DFT (r2SCAN) run on MgW2N4 (R-3m, rhombohedral), (0001) slab finished: specific surface energy = 2.04 J/m^2
r²SCAN+U+rVV10 run on LTO La2NiO4 finished: elongation of the equilibrium morphology = 1.08, Wulff shape flatness = 1.02, Wulff area fraction of the main facet family = 32 %, surface energy weighted by Wulff facet area fractions = 1.30 J/m^2, formation energy ΔE_f for a 5 nm crystallite = -2.903 eV/atom, sphericity of the Wulff shape = 0.95
r²SCAN+rVV10 run on ZnP2 (Pna21) finished: theoretical E_gap = 1.60 eV; vs lab value: ZnP2 (P41212): band gap 2.22 eV (4.2 K, indirect absorption edge)
DFT (r2SCAN) run on RbTa8C4Se8 (R3m, rhombohedral) finished: bulk elastic modulus = 45 GPa
r²SCAN+rVV10 run on Rb2Te3 (Immm, orthorhombic) finished: crystal density = 4.71 g/cc, energy relative to competing phases = -20 meV/atom, cohesive energy = 2.71 eV/atom
DFT (r2SCAN) run on Tm2TiO5 (Pnma, orthorhombic) finished: bulk elastic modulus = 159 GPa
DFT (r2SCAN) run on Pb7Cr8SnO32 (P1, triclinic) finished: net magnetic moment μ = 0.00 μ_B/atom
DFT (r2SCAN) run on W17InP2 (P4/mmm, tetragonal) finished: crystal density = 16.47 g/cc, energy relative to competing phases = 76 meV/atom, cohesive energy = 7.24 eV/atom, N(E_F) = 0.47 per eV per atom